tetragonal Ba9Zn4N (I4/m) was studied in r²SCAN+rVV10, where its total magnetic moment per atom equals 0.00 μB/atom.
Within DFT (r2SCAN), KClO2 (Cmcm) is found to have a rigidity modulus of 9 GPa and a Young's modulus (Y) of 25 GPa.
Within DFT (r2SCAN), tetragonal AgAu5Si(001) (P4/mmm) is found to have a ΔE_CO* (r2SCAN) of -0.45 eV.
monoclinic Sr8AlHf7N16(12-1) (C2/m) was studied in DFT (r2SCAN), where its surface energy σ equals 0.75 J/m2.
Cd2FeI6 (P-31m) was studied in r²SCAN+rVV10, where its site magnetic moment (max.) equals 3.56 μ_B and its saturation magnetisation μ_0M_s equals 0.00 T.
Within DFT (r2SCAN), monoclinic CaTeO4 (calcium tellurate) (P2/c) is found to have a volume per atom of 13.1 Å³ per atom. Experimentally, CaTeO4 (Pna21) has a volume of 16.87 Å³/atom (293 K, diffraction).
tetragonal AgGa5Se4S4 (P-42m) was studied in DFT (r2SCAN), where its bulk modulus B equals 42 GPa.
monoclinic La4Sn5Si2(10-1) (P2/m) was studied in DFT (r2SCAN), where its surface energy σ equals 0.60 J/m2.
Within r²SCAN+rVV10, tetragonal BiGa3Te2 (I4/mmm) is found to have a ρ of 7.42 g cm⁻³, an energy relative to competing phases of 162 meV per atom, an atomization energy per atom of 2.89 eV per atom and a DOS at the Fermi level of 0.34 per eV per atom.
orthorhombic ordered Mg0.75Zn0.25Te (Pmn21) was studied in hybrid DFT (HSE06), where its theoretical electronic band gap equals 2.98 eV.
Within DFT (r2SCAN), the (110) surface of Ag2MgSiSe3S (Cm) (remark: perhaps lowered by a distortion) is found to have a surface energy σ of 0.38 J/m2.
Within RPA, on RPBE's structures, tetragonal LiTaPd6(001) (P4/mmm) is found to have a RPA adsorption energy of H of -0.58 eV, a RPA adsorption energy of CO of -1.29 eV and a RPA adsorption energy of H relative to that of CO of 0.71 eV.
orthorhombic BaPdSb2 (Cmcm) was studied in r²SCAN+rVV10, where its bulk modulus B equals 63 GPa.
tetragonal Ba4OF6 (P42/nmc) was studied in r²SCAN+rVV10, where its total magnetic moment per atom equals 0.00 μB/atom.
The (0001) face of rhombohedral SiTe (silicon monotelluride) (R-3m) was studied in r²SCAN+rVV10, where its surface energy σ equals 0.15 J/m2.
Within r²SCAN+rVV10, Hg8Cd23ReTe32 (P-42m) is found to have a ρ of 6.36 g cm⁻³, an energy relative to competing phases of 61 meV per atom, an atomization energy per atom of 2.30 eV per atom and a DOS at the Fermi level of 0.00 per eV per atom.